zirconium nitride (space group P6_3/mmc) | rSCAN | mean atomic volume 12.2 A^3/atom; vs lab value: ZrN (Fm-3m): volume 11.99 Å³/atom (diffraction)
MnAsS4 (space group C2/m), two-up, one-down spin sequence | HSE06 hybrid DFT | computed band gap 0.00 eV
Zr2TiVS8 (space group P-3m1) | r²SCAN+D3(BJ) | mean atomic volume 20.5 A^3/atom
Sc3CoAl3Ge2 (space group P-62m) | PET-OMat-S (machine-learned potential) | mean atomic volume 17.1 A^3/atom